Relaxed structures from a DFT study of Se on O's site in BeO (P63mc)

They can include metastable forms and reference structures, such as a clean host or a free molecule. Learned potentials proposed many of the starting structures, and made any amorphous part.

A periodic cell (Be52O51Se, charge +1, net moment 1 μB), relaxed in DD-RSH-CAM with forces of up to 0.20 eV/Å left:
104
Lattice="6.7271 6.991 0 -2.6908 9.3213 0 4.0363 2.3303 8.741" pbc="T T T"
Be 2.7 10.877 0.007
Be 1.342 13.194 0.005
Be 4.029 13.21 0.006
Se 6.734 8.545 1.637
O 4.022 3.853 1.661
O 1.388 3.974 1.66
O 5.3 6.133 1.66
O 0.013 6.203 1.655
O 2.694 6.229 1.658
O -1.286 8.459 1.657
O 1.329 8.538 1.654
O 3.933 8.535 1.655
O 0.105 10.846 1.661
O 2.722 10.88 1.659
O 5.351 10.982 1.656
O 4.014 13.23 1.659
Be 2.699 3.093 2.199
Be 3.993 5.372 2.192
Be 1.378 5.487 2.19
Be 0.027 7.711 2.193
Be 2.629 7.773 2.191
Be 1.42 10.091 2.188
Be 4.043 10.11 2.195
Be 2.69 12.427 2.19
Be 5.348 12.496 2.189
Be 4.022 14.757 2.195
Be 5.053 7.584 2.281
Be -1.024 9.903 2.281
Be 6.727 10.473 2.28
O 1.347 5.448 3.843
O 0.006 7.759 3.849
O 2.68 7.768 3.844
O 1.362 10.089 3.841
O 4.045 10.098 3.842
O 5.379 12.444 3.842
O 4.034 14.764 3.841
O 2.693 3.101 3.861
O 4.024 5.417 3.86
O 5.33 7.74 3.875
O 8.119 7.735 3.875
O 6.727 10.153 3.874
O 2.686 12.429 3.856
Be 1.356 3.907 4.391
Be 4.036 3.875 4.371
Be 2.679 6.223 4.373
Be 5.381 6.192 4.39
Be 1.343 8.54 4.386
Be 6.726 8.544 4.38
Be 4.01 8.553 4.401
Be 0.028 10.865 4.39
Be 2.697 10.864 4.366
Be 5.362 10.897 4.4
Be 4.042 13.212 4.367
Be 6.729 13.208 4.386
Be 5.387 15.505 4.403
O 2.681 6.231 6.013
O 5.393 6.219 6.018
O 1.339 8.548 6.032
O 4.031 8.547 6.033
O 6.727 8.546 6.01
O 9.416 8.529 6.019
O 2.696 10.858 6.008
O 5.374 10.879 6.032
O 8.063 10.882 6.019
O 4.053 13.206 6.009
O 6.732 13.204 6.032
O 5.379 15.522 6.038
O 4.036 3.881 6.113
Be 2.618 3.063 6.501
Be 4.033 5.524 6.496
Be 2.768 12.382 6.491
Be 2.681 7.783 6.564
Be 5.383 7.778 6.554
Be 8.064 7.751 6.557
Be 1.346 10.091 6.561
Be 4.04 10.09 6.563
Be 6.714 10.099 6.554
Be 5.397 12.428 6.563
Be 8.071 12.437 6.562
Be 4.04 14.752 6.564
Be 6.729 14.755 6.57
Be 4.04 3.882 8.032
O 4.037 5.474 8.137
O 9.387 10.078 8.142
O 2.726 12.406 8.135
O 6.722 5.426 8.217
O 2.686 7.78 8.207
O 5.384 7.772 8.199
O 8.062 7.755 8.203
O 4.04 10.092 8.203
O 6.721 10.094 8.198
O 5.396 12.425 8.208
O 8.082 12.427 8.215
O 6.727 14.758 8.218
O 8.069 17.096 8.215
Be 5.396 6.234 8.735
Be 4.039 8.545 8.738
Be 6.724 8.545 8.737
Be 9.398 8.519 8.736
Be 2.702 10.85 8.736
Be 5.38 10.87 8.738
Be 8.046 10.876 8.735
Be 4.065 13.198 8.737
Be 9.407 13.232 8.737

A periodic cell (Be52O51Se), relaxed in DD-RSH-CAM with forces of up to 0.26 eV/Å left:
104
Lattice="6.7271 6.991 0 -2.6908 9.3213 0 4.0363 2.3303 8.741" pbc="T T T"
Be 2.704 10.875 0.003
Be 1.338 13.195 0.002
Be 4.032 13.217 0.003
Se 6.723 8.543 1.618
O 4.022 3.855 1.653
O 1.381 3.979 1.659
O 5.302 6.138 1.658
O 0.012 6.211 1.651
O 2.69 6.229 1.65
O -1.281 8.468 1.659
O 1.336 8.537 1.651
O 3.939 8.53 1.657
O 0.106 10.842 1.66
O 2.723 10.878 1.652
O 5.357 10.983 1.658
O 4.02 13.232 1.652
Be 2.687 3.09 2.188
Be 3.998 5.381 2.184
Be 1.372 5.483 2.186
Be 0.026 7.723 2.191
Be 2.641 7.772 2.188
Be 1.415 10.092 2.185
Be 4.054 10.104 2.19
Be 2.692 12.429 2.181
Be 5.354 12.491 2.187
Be 4.026 14.771 2.189
Be 5.105 7.611 2.302
Be -1.071 9.936 2.305
Be 6.728 10.418 2.303
O 2.687 3.097 3.845
O 4.021 5.42 3.842
O 1.349 5.453 3.84
O 2.678 7.77 3.844
O 1.37 10.09 3.839
O 4.049 10.099 3.843
O 2.692 12.428 3.835
O 5.378 12.452 3.842
O 4.034 14.768 3.841
O 5.31 7.73 3.91
O 8.142 7.722 3.912
O 0.01 7.757 3.851
O 6.725 10.181 3.91
Be 1.355 3.909 4.395
Be 4.032 3.875 4.363
Be 2.683 6.222 4.369
Be 5.374 6.194 4.394
Be 1.345 8.542 4.382
Be 6.727 8.546 4.351
Be 4.012 8.55 4.406
Be 0.029 10.865 4.396
Be 2.702 10.868 4.362
Be 5.368 10.902 4.405
Be 4.038 13.217 4.363
Be 6.731 13.208 4.382
Be 5.391 15.51 4.409
O 4.038 3.882 6.016
O 2.681 6.231 6.003
O 5.394 6.213 6.016
O 1.34 8.548 6.03
O 6.729 8.547 6.011
O 9.425 8.532 6.017
O 4.027 8.551 6.038
O 2.696 10.861 5.999
O 5.371 10.884 6.037
O 8.069 10.889 6.017
O 4.052 13.21 6
O 6.732 13.206 6.03
O 5.382 15.519 6.044
Be 2.658 3.087 6.501
Be 4.034 5.48 6.496
Be 5.385 7.774 6.548
Be 6.722 10.1 6.548
Be 2.731 12.406 6.491
Be 2.684 7.778 6.562
Be 8.068 7.76 6.551
Be 1.349 10.1 6.558
Be 4.035 10.098 6.563
Be 5.389 12.432 6.561
Be 8.077 12.434 6.559
Be 4.036 14.75 6.562
Be 6.73 14.756 6.569
O 4.035 5.497 8.095
O 9.368 10.069 8.098
O 2.743 12.397 8.093
O 6.719 5.426 8.213
O 2.686 7.785 8.205
O 5.384 7.776 8.195
O 8.06 7.754 8.2
O 4.042 10.094 8.203
O 6.721 10.096 8.196
O 5.4 12.427 8.205
O 8.085 12.428 8.211
O 6.729 14.759 8.215
O 8.07 17.1 8.211
Be 4.038 3.884 8.352
Be 5.378 6.227 8.727
Be 4.04 8.548 8.734
Be 6.723 8.546 8.73
Be 9.397 8.54 8.728
Be 2.704 10.872 8.73
Be 5.384 10.871 8.734
Be 8.063 10.866 8.727
Be 4.049 13.189 8.731
Be 9.424 13.225 8.73

A periodic cell (Be52O51Se, charge -1, net moment 1 μB), relaxed in DD-RSH-CAM with forces of up to 0.15 eV/Å left:
104
Lattice="6.7271 6.991 0 -2.6908 9.3213 0 4.0363 2.3303 8.741" pbc="T T T"
Be 1.365 8.535 0.021
Be 0.013 10.859 0.003
Be 2.701 10.886 0.007
Be 1.334 13.213 0.031
Be 4.034 13.218 0.003
O 5.387 6.072 1.573
O -0.001 6.207 1.645
O 2.607 6.184 1.566
O 3.926 8.64 1.571
O 5.36 10.984 1.649
O 4.033 13.217 1.649
O 1.361 3.949 1.653
O 4.013 3.877 1.663
O -1.261 8.463 1.653
O 1.358 8.528 1.66
Se 6.657 8.496 1.662
O 0.097 10.844 1.661
O 2.708 10.906 1.651
Be 2.698 3.104 2.187
Be 1.349 5.462 2.162
Be 3.999 5.568 2.227
Be 0.057 7.729 2.184
Be 2.799 7.685 2.227
Be 1.417 10.074 2.18
Be 4.046 10.123 2.166
Be 2.672 12.455 2.177
Be 5.358 12.485 2.182
Be 4.043 14.762 2.165
Be 4.944 7.519 2.343
Be -1.087 9.943 2.296
Be 6.719 10.38 2.293
O 2.684 3.093 3.847
O 1.352 5.457 3.832
O 1.371 10.096 3.841
O 4.051 10.101 3.834
O 2.697 12.427 3.838
O 5.378 12.453 3.842
O 4.035 14.768 3.833
O 4.024 5.391 3.905
O 8.149 7.722 3.916
O 0.006 7.757 3.853
O 2.652 7.791 3.907
O 6.73 10.185 3.913
O 5.351 7.754 3.984
Be 1.359 3.916 4.386
Be 4.034 3.865 4.369
Be 2.696 6.232 4.374
Be 5.37 6.203 4.401
Be 1.336 8.548 4.388
Be 4.018 8.544 4.41
Be 6.731 8.547 4.359
Be 0.032 10.865 4.389
Be 2.709 10.867 4.355
Be 5.368 10.901 4.396
Be 4.036 13.222 4.359
Be 6.734 13.211 4.375
Be 5.387 15.509 4.4
O 4.041 3.869 6.025
O 2.684 6.232 6.015
O 5.397 6.203 6.032
O 9.43 8.531 6.013
O 1.329 8.552 6.04
O 6.741 8.555 6.02
O 2.703 10.861 5.998
O 5.373 10.888 6.032
O 8.073 10.897 6.01
O 4.052 13.21 6.005
O 6.73 13.209 6.027
O 5.377 15.518 6.04
O 4.024 8.559 6.05
Be 2.663 3.088 6.502
Be 4.035 5.466 6.504
Be 5.383 7.77 6.537
Be 8.071 7.76 6.55
Be 6.727 10.105 6.545
Be 2.728 12.406 6.501
Be 2.682 7.781 6.56
Be 1.355 10.1 6.553
Be 4.041 10.101 6.567
Be 5.39 12.432 6.564
Be 8.079 12.444 6.553
Be 4.036 14.75 6.571
Be 6.723 14.761 6.574
O 4.03 5.482 8.11
O 9.365 10.067 8.089
O 2.745 12.398 8.107
O 6.72 5.424 8.221
O 2.685 7.784 8.202
O 5.369 7.761 8.174
O 8.06 7.753 8.18
O 4.051 10.095 8.205
O 6.72 10.098 8.175
O 5.402 12.429 8.208
O 8.081 12.453 8.186
O 6.724 14.768 8.216
O 8.093 17.093 8.187
Be 4.029 3.873 8.395
Be 5.372 6.216 8.729
Be 4.039 8.546 8.73
Be 6.708 8.537 8.704
Be 9.414 8.526 8.713
Be 2.713 10.87 8.735
Be 8.059 10.889 8.712
Be 9.422 13.225 8.728

A periodic cell (Be52O51Se, charge -2), relaxed in DD-RSH-CAM with forces of up to 0.11 eV/Å left:
104
Lattice="6.7271 6.991 0 -2.6908 9.3213 0 4.0363 2.3303 8.741" pbc="T T T"
Be 2.729 10.858 0.011
Be 4.026 13.249 0.008
Be 3.202 6.524 0.21
Be 4.756 7.429 1.606
Se 6.55 8.446 1.628
O 3.988 3.832 1.659
O 1.351 3.943 1.66
O 0.011 6.211 1.656
O 2.7 6.241 1.741
O -1.3 8.453 1.666
O 1.291 8.539 1.661
O 0.04 10.839 1.658
O 2.684 10.909 1.659
O 5.342 10.978 1.665
O 4.036 13.201 1.661
O 5.339 5.954 1.79
O 3.788 8.666 1.825
Be 2.658 3.08 2.177
Be 1.362 5.471 2.169
Be 0.006 7.725 2.189
Be 1.38 10.096 2.177
Be 4.016 10.131 2.238
Be 2.684 12.436 2.171
Be 5.365 12.477 2.182
Be 4.025 14.735 2.228
Be 4.006 5.338 2.262
Be 2.592 7.822 2.286
Be -1.157 9.931 2.282
Be 6.691 10.357 2.278
O 2.682 3.097 3.829
O 1.341 5.458 3.838
O 1.369 10.095 3.829
O 2.704 12.438 3.82
O 5.388 12.459 3.848
O 4.007 5.428 3.878
O 8.131 7.721 3.892
O 0.011 7.761 3.861
O 2.65 7.776 3.912
O 4.045 10.146 3.885
O 6.717 10.177 3.892
O 4.061 14.758 3.874
O 5.352 7.77 4.066
Be 4.055 3.892 4.336
Be 1.337 3.916 4.365
Be 2.679 6.227 4.39
Be 5.388 6.254 4.385
Be 4.053 8.549 4.402
Be 6.687 8.532 4.377
Be 1.339 8.553 4.414
Be 0.018 10.854 4.365
Be 2.701 10.881 4.373
Be 5.37 10.91 4.407
Be 4.05 13.225 4.371
Be 6.736 13.212 4.389
Be 5.392 15.513 4.412
O 4.101 3.91 5.924
O 2.686 6.235 6.02
O 5.411 6.203 6.032
O 9.431 8.528 5.963
O 1.328 8.56 6.05
O 6.753 8.569 6.033
O 2.689 10.88 6.004
O 5.372 10.899 6.032
O 8.069 10.907 5.964
O 4.072 13.209 6.005
O 6.74 13.211 6.039
O 5.388 15.519 6.039
O 4.004 8.578 6.06
Be 2.722 3.124 6.352
Be 4.057 5.485 6.494
Be 8.067 7.769 6.546
Be 6.725 10.105 6.539
Be 2.738 12.422 6.486
Be 2.687 7.793 6.58
Be 5.383 7.783 6.586
Be 1.336 10.123 6.581
Be 4.031 10.104 6.57
Be 5.4 12.436 6.573
Be 8.093 12.426 6.584
Be 4.037 14.761 6.566
Be 6.729 14.763 6.587
O 9.54 10.162 7.844
O 4.046 5.495 8.097
O 6.693 10.153 8.139
O 2.773 12.414 8.093
O 6.726 5.426 8.214
O 5.291 7.734 8.17
O 8.091 7.714 8.15
O 2.661 7.79 8.213
O 4.035 10.109 8.205
O 5.401 12.438 8.216
O 8.1 12.431 8.212
O 6.73 14.757 8.224
O 8.082 17.118 8.207
Be 4.079 3.91 8.35
Be 5.369 6.267 8.701
Be 4.06 8.532 8.713
Be 9.258 8.721 8.711
Be 8.155 10.654 8.683
Be 2.685 10.871 8.727
Be 5.386 10.869 8.731
Be 4.048 13.199 8.727
Be 9.414 13.214 8.724
Be 5.373 15.538 8.737

A periodic cell (Be52O51Se, charge +2, net moment 2 μB), relaxed in DD-RSH-CAM with forces of up to 0.16 eV/Å left:
104
Lattice="6.7271 6.991 0 -2.6908 9.3213 0 4.0363 2.3303 8.741" pbc="T T T"
Be 2.7 10.879 0.004
Be 1.348 13.195 0
Be 4.026 13.213 0.002
Se 6.744 8.546 1.548
O 1.343 3.899 1.663
O 4.025 3.87 1.665
O 0.012 6.195 1.657
O 2.695 6.215 1.663
O 5.348 6.212 1.665
O -1.287 8.463 1.66
O 1.331 8.536 1.653
O 3.952 8.539 1.659
O 0.085 10.852 1.666
O 2.712 10.883 1.661
O 5.338 10.973 1.659
O 4.011 13.238 1.66
Be 2.711 3.086 2.209
Be 3.995 5.375 2.196
Be 1.37 5.484 2.195
Be 0.031 7.708 2.198
Be 2.613 7.774 2.193
Be 1.416 10.091 2.192
Be 4.025 10.123 2.206
Be 2.691 12.43 2.195
Be 5.336 12.506 2.192
Be 4.044 14.756 2.207
Be -1.019 9.89 2.298
Be 6.674 10.551 2.338
Be 4.949 7.569 2.353
O 1.352 5.436 3.834
O 0.01 7.754 3.85
O 2.689 7.766 3.84
O 1.361 10.091 3.841
O 4.044 10.099 3.846
O 5.381 12.439 3.841
O 4.04 14.766 3.843
O 2.698 3.101 3.865
O 4.036 5.423 3.856
O 8.115 7.739 3.869
O 5.35 7.754 3.855
O 6.724 10.134 3.857
O 2.687 12.433 3.862
Be 1.364 3.903 4.395
Be 4.042 3.875 4.363
Be 2.681 6.224 4.375
Be 5.398 6.188 4.397
Be 1.343 8.541 4.388
Be 6.739 8.54 4.393
Be 4.006 8.567 4.414
Be 0.031 10.861 4.395
Be 2.696 10.865 4.37
Be 5.351 10.897 4.413
Be 4.046 13.212 4.371
Be 6.731 13.204 4.389
Be 5.395 15.502 4.41
O 2.683 6.232 6.01
O 5.399 6.223 6.015
O 1.344 8.548 6.03
O 4.037 8.543 6.032
O 6.733 8.546 6.014
O 9.418 8.528 6.021
O 2.701 10.855 6.01
O 5.377 10.878 6.033
O 8.062 10.879 6.016
O 4.06 13.206 6.01
O 6.738 13.203 6.03
O 5.384 15.522 6.039
O 4.039 3.884 6.141
Be 4.036 5.546 6.49
Be 9.332 10.045 6.494
Be 2.794 12.37 6.489
Be 8.07 7.746 6.559
Be 2.681 7.786 6.564
Be 5.389 7.779 6.558
Be 1.351 10.088 6.561
Be 4.045 10.086 6.566
Be 6.713 10.1 6.558
Be 5.406 12.43 6.564
Be 8.071 12.438 6.561
Be 4.05 14.752 6.564
Be 6.734 14.755 6.571
Be 4.045 3.886 7.911
O 4.039 5.477 8.139
O 9.394 10.082 8.149
O 2.731 12.407 8.138
O 6.725 5.426 8.218
O 2.686 7.781 8.209
O 5.391 7.767 8.206
O 8.07 7.759 8.21
O 4.043 10.088 8.205
O 6.725 10.092 8.203
O 5.399 12.425 8.209
O 8.085 12.427 8.216
O 6.729 14.758 8.219
O 8.072 17.1 8.216
Be 5.397 6.226 8.714
Be 4.041 8.54 8.734
Be 6.731 8.544 8.734
Be 9.407 8.527 8.717
Be 2.708 10.843 8.729
Be 5.381 10.87 8.734
Be 8.046 10.881 8.723
Be 4.075 13.198 8.729
Be 9.401 13.236 8.726

A periodic cell (Be52O51Se, charge +6), relaxed in r2SCAN with forces of up to 0.51 eV/Å left:
104
Lattice="6.7271 6.991 0 -2.6908 9.3213 0 4.0363 2.3303 8.741" pbc="T T T"
O 1.32 3.869 1.647
O -0.025 6.193 1.626
O 2.674 6.231 1.647
O 5.376 6.254 1.645
O -1.379 8.526 1.634
O 4.008 8.557 1.644
O 0.002 10.917 1.637
O 2.705 10.902 1.644
O 5.37 10.884 1.646
Se 1.067 0.938 1.686
O 4.019 3.893 1.663
O 1.296 8.567 1.655
O 3.996 13.223 1.658
Be 0.084 7.635 2.103
Be 1.512 10.079 2.096
Be 2.687 3.26 2.229
Be 3.982 5.429 2.173
Be 1.355 5.486 2.176
Be 2.657 7.765 2.171
Be 4.054 10.104 2.185
Be 2.668 12.437 2.18
Be 5.322 12.461 2.168
Be 3.891 14.689 2.227
Be 5.015 7.612 2.309
Be 6.69 10.509 2.317
Be 0.002 9.321 3.458
O 1.314 5.465 3.816
O 4.022 5.457 3.834
O -0.021 7.845 3.801
O 2.708 7.763 3.822
O 5.389 7.783 3.805
O 8.117 7.752 3.776
O 1.269 10.081 3.796
O 4.012 10.099 3.826
O 6.717 10.105 3.813
O 5.367 12.44 3.819
O 3.982 14.743 3.831
O 2.675 3.18 3.852
O 2.646 12.424 3.922
Be 4.005 3.955 4.339
Be 4.048 13.198 4.349
Be 1.311 3.945 4.406
Be 2.675 6.211 4.375
Be 5.345 6.223 4.396
Be 4.029 8.567 4.402
Be 6.644 8.604 4.406
Be 2.706 10.841 4.35
Be 5.333 10.888 4.391
Be 6.705 13.148 4.396
Be 1.495 8.415 4.516
Be -0.004 11.09 4.481
Be 5.204 15.414 4.497
O 2.666 6.238 6.002
O 5.371 6.243 6.003
O 1.331 8.544 6.041
O 4.023 8.55 6.016
O 6.715 8.56 5.994
O 9.383 8.559 6.013
O 2.657 10.861 6.002
O 5.358 10.884 6.007
O 8.035 10.898 6.01
Be 2.694 12.414 6.047
O 4.021 13.214 6.024
O 6.705 13.225 6
O 5.347 15.539 6.028
O 4.025 3.891 6.172
Be 4.016 5.578 6.516
Be 1.303 10.089 6.55
Be 4.043 10.086 6.527
Be 9.284 10.076 6.546
Be 5.389 12.423 6.529
Be 2.689 7.772 6.59
Be 5.372 7.795 6.559
Be 8.024 7.773 6.572
Be 6.697 10.115 6.559
Be 8.055 12.455 6.558
Be 3.992 14.786 6.561
Be 6.703 14.754 6.577
Be 3.965 3.936 7.961
O 4.021 5.471 8.18
O 6.707 5.462 8.195
O 2.667 7.776 8.214
O 5.37 7.776 8.2
O 8.054 7.783 8.203
O 4.019 10.106 8.187
O 6.705 10.111 8.203
O 9.384 10.108 8.187
O 5.376 12.435 8.194
O 8.062 12.44 8.199
O 6.701 14.77 8.205
O 8.034 17.096 8.186
Be 4.138 13.287 8.55
Be 2.664 10.746 8.554
O 2.617 12.473 8.565
Be 5.359 6.243 8.703
Be 4.022 8.516 8.691
Be 6.708 8.559 8.716
Be 9.378 8.559 8.706
Be 5.376 10.875 8.672
Be 8.043 10.9 8.717
Be 6.75 13.23 8.7
Be 9.392 13.213 8.722
Be 8.041 15.522 8.721
Be 5.379 15.567 8.722

A periodic cell (Be52O51Se, charge +5, atomic moments summing to 0.8 μB), relaxed in r2SCAN:
104
Lattice="6.7271 6.991 0 -2.6908 9.3213 0 4.0363 2.3303 8.741" pbc="T T T"
O 1.503 4.003 1.627
O 2.753 6.248 1.64
O -1.342 8.536 1.649
O 1.322 8.534 1.648
O 3.997 8.542 1.646
Se 6.633 9.545 1.636
O -0.017 10.875 1.646
O 2.696 10.867 1.647
O 4.021 13.213 1.629
O 4.064 3.868 1.665
O 0.01 6.168 1.656
O 5.382 6.217 1.66
O 5.377 10.823 1.662
Be 1.457 5.542 2.052
Be 5.32 12.589 2.108
Be 2.76 3.095 2.201
Be 4.047 5.388 2.171
Be 0.02 7.741 2.18
Be 2.636 7.78 2.178
Be 3.912 10.042 2.235
Be 1.382 10.085 2.175
Be 2.697 12.412 2.176
Be 4.031 14.776 2.182
Be 5.071 7.598 2.277
Be -1.004 9.884 2.315
Be 6.75 11.569 3.277
O 1.277 5.366 3.8
O 2.668 7.734 3.822
O -0.007 7.765 3.829
O 5.374 7.758 3.81
O 8.061 7.761 3.813
O 1.335 10.075 3.819
O 4 10.053 3.841
O 6.711 10.122 3.846
O 2.715 12.401 3.846
O 5.463 12.351 3.773
O 4.051 14.729 3.823
O 2.731 3.072 3.86
O 4.029 5.402 3.904
Be 4.074 3.818 4.315
Be 2.666 6.226 4.338
Be 5.437 6.199 4.35
Be 1.341 8.545 4.384
Be 3.993 8.511 4.403
Be 6.724 8.484 4.401
Be 0.026 10.832 4.396
Be 2.657 10.839 4.383
Be 4.01 13.207 4.375
Be 5.373 15.509 4.401
Be 1.486 3.782 4.481
Be 5.226 10.777 4.493
Be 6.722 13.327 4.478
O 2.67 6.188 5.996
O 5.393 6.197 6.003
O 1.341 8.524 6.017
O 4.029 8.51 6.018
O 6.722 8.525 6.002
O 9.409 8.507 6.009
O 2.688 10.839 6.009
O 5.356 10.847 6.042
O 8.065 10.844 6.027
O 4.066 13.178 5.986
O 6.728 13.19 6.032
O 5.378 15.514 6.015
Be 4.038 5.453 6.057
O 4.041 3.875 6.173
Be 2.676 7.769 6.533
Be 5.38 7.76 6.543
Be 9.322 9.998 6.54
Be 2.807 12.342 6.507
Be 4.061 14.73 6.548
Be 8.067 7.728 6.56
Be 1.342 10.068 6.558
Be 4.012 10.053 6.584
Be 6.697 10.065 6.568
Be 5.391 12.408 6.579
Be 8.051 12.402 6.556
Be 6.726 14.76 6.575
Be 4.043 3.791 7.941
O 6.739 5.412 8.191
O 2.694 7.736 8.199
O 8.077 7.746 8.204
O 5.39 7.756 8.188
O 4.028 10.065 8.216
O 6.721 10.085 8.194
O 9.397 10.064 8.179
O 2.714 12.394 8.171
O 5.38 12.41 8.21
O 8.069 12.403 8.193
O 6.732 14.742 8.207
O 8.07 17.08 8.205
O 4.043 5.312 8.579
Be 9.311 13.238 8.615
Be 5.534 6.278 8.712
Be 4.043 8.527 8.686
Be 9.42 8.516 8.724
Be 6.763 8.553 8.697
Be 2.687 10.848 8.72
Be 8.047 10.849 8.71
Be 5.37 10.857 8.725
Be 4.047 13.185 8.713
Be 6.705 13.197 8.725
Be 5.407 15.519 8.728
Be 8.048 15.542 8.699

A periodic cell (Be52O51Se, charge +3, atomic moments summing to 0.8 μB), relaxed in r2SCAN:
104
Lattice="6.7271 6.991 0 -2.6908 9.3213 0 4.0363 2.3303 8.741" pbc="T T T"
Be 1.436 3.938 0.065
Be 5.279 10.941 0.068
Se 6.724 8.784 1.351
O 0.002 6.235 1.649
O 5.333 6.21 1.643
O -1.325 8.532 1.625
O 1.325 8.573 1.633
O 4.004 8.576 1.619
O 0.015 10.895 1.626
O 2.697 10.905 1.642
O 4.008 13.264 1.639
O 4.024 3.889 1.658
O 1.394 4.002 1.698
O 2.706 6.261 1.654
O 5.321 11.014 1.692
Be 2.699 3.137 2.208
Be 3.996 5.4 2.172
Be 1.37 5.54 2.199
Be 0.021 7.74 2.177
Be 2.618 7.806 2.171
Be 1.411 10.115 2.169
Be 4.019 10.156 2.209
Be 2.694 12.453 2.17
Be 5.334 12.546 2.199
Be 4.025 14.786 2.171
Be 4.984 7.573 2.293
Be -0.974 9.882 2.291
Be 6.704 10.55 2.381
O 1.336 5.485 3.836
O -0.007 7.799 3.824
O 2.687 7.801 3.813
O 5.37 7.793 3.792
O 8.061 7.792 3.788
O 1.333 10.115 3.806
O 4.035 10.117 3.831
O 2.687 12.444 3.838
O 5.375 12.473 3.836
O 4.038 14.789 3.811
O 2.684 3.127 3.854
O 4.032 5.445 3.903
O 6.714 10.186 3.898
Be 4.04 3.85 4.293
Be 5.44 6.241 4.342
Be 2.636 6.275 4.336
Be 2.684 10.872 4.344
Be 4.045 13.237 4.349
Be 1.343 3.946 4.397
Be 1.332 8.568 4.371
Be 4.008 8.592 4.389
Be 6.72 8.599 4.365
Be 0.008 10.889 4.362
Be 5.34 10.931 4.413
Be 6.713 13.242 4.384
Be 5.375 15.528 4.385
Be 4.031 5.486 6.022
O 2.683 6.233 6.006
O 5.388 6.226 5.996
O 4.035 8.543 6.012
O 9.392 8.524 5.978
O 1.345 8.551 6.013
O 6.711 8.553 5.996
O 2.686 10.853 5.974
O 5.354 10.896 6.031
O 8.04 10.905 6.01
O 4.062 13.23 5.984
O 6.734 13.224 6.022
O 5.37 15.541 6.011
O 4.03 3.894 6.124
Be 2.838 12.352 6.444
Be 8.045 7.754 6.543
Be 9.265 10.026 6.458
Be 1.337 10.091 6.533
Be 6.685 10.11 6.54
Be 5.405 12.447 6.549
Be 2.686 7.788 6.557
Be 5.372 7.783 6.553
Be 4.033 10.087 6.55
Be 8.06 12.452 6.559
Be 4.044 14.763 6.551
Be 6.727 14.772 6.553
Be 4.038 3.761 7.798
O 9.357 10.05 8.088
O 2.75 12.377 8.072
O 6.708 5.437 8.207
O 5.365 7.743 8.203
O 2.694 7.753 8.204
O 8.05 7.759 8.194
O 4.033 10.081 8.191
O 6.706 10.098 8.187
O 5.39 12.438 8.195
O 8.082 12.438 8.21
O 6.722 14.77 8.203
O 8.063 17.1 8.188
O 4.032 5.207 8.578
Be 4.031 8.545 8.735
Be 9.394 8.522 8.696
Be 6.723 8.556 8.72
Be 2.696 10.851 8.693
Be 5.366 10.88 8.711
Be 8.034 10.88 8.681
Be 4.058 13.201 8.683
Be 6.716 13.223 8.728
Be 5.386 15.537 8.727
Be 8.056 15.554 8.726
